Simulation summary

Task: estimate the r2SCAN result for MgRhCuZn (F-43m).
Answer: V/N 13.7 Å^3/atom

Task: estimate the r2SCAN result for perovskite-type DyRh₃B.
Answer: V/N 14.5 Å^3/atom
In experiments on it, the volume is 14.48 Å³/atom (diffraction).

Q: What does r2SCAN give for CsNaLaF<sub>5</sub> (C2/c)?
A: The V/N is 23.1 Å^3/atom.

Q: What does r2SCAN give for Nb<sub>2</sub>Ni<sub>9</sub>Al (P4/mmm)?
A: The V/N is 11.7 Å^3/atom.

Task: estimate the r2SCAN result for Sc4ZrIn (Pmmm).
Answer: V/N 23.6 Å^3/atom

Task: estimate the r2SCAN result for Ba2ZnIn3Ga4 (P-4m2).
Answer: V/N 25.2 Å^3/atom

Q: What does r2SCAN give for MoMnGaN (P-3m1)?
A: The V/N is 12.2 Å^3/atom.

Q: What does r2SCAN give for Ni2Ge (Pmmn)?
A: The V/N is 11.7 Å^3/atom.

Task: estimate the r2SCAN result for BaIn<sub>3</sub>Sn<sub>2</sub> (C2/m).
Answer: V/N 31.1 Å^3/atom

Q: What does r2SCAN give for TaV<sub>2</sub>B<sub>4</sub> (Immm)?
A: The V/N is 9.1 Å^3/atom.

Task: estimate the r2SCAN+U result for Cu<sub>2</sub>Sc<sub>2</sub>Ge<sub>4</sub>O<sub>13</sub> (P2<sub>1</sub>/m).
Answer: V/N 12.5 Å^3/atom
In the lab, it shows a volume of 12.42 Å³/atom (diffraction).

Task: estimate the r2SCAN result for Mg5Ir4Sn (C2/m).
Answer: V/N 15.9 Å^3/atom

Task: estimate the r2SCAN+rVV10 result for K<sub>2</sub>BaMgSb<sub>2</sub> (Pmc2<sub>1</sub>).
Answer: V/N 35.4 Å^3/atom

Q: What does r2SCAN give for MnAu<sub>4</sub> (C2/m)?
A: The V/N is 17.3 Å^3/atom.

Q: What does r2SCAN give for NbWAl6 (P4/mmm)?
A: The V/N is 15.3 Å^3/atom.

Task: estimate the r2SCAN result for TmBi2O4Br (P4/mmm).
Answer: V/N 17.1 Å^3/atom
When TmBi2O4Br (P4/mmm) is measured, the volume is 16.95 Å³/atom (diffraction).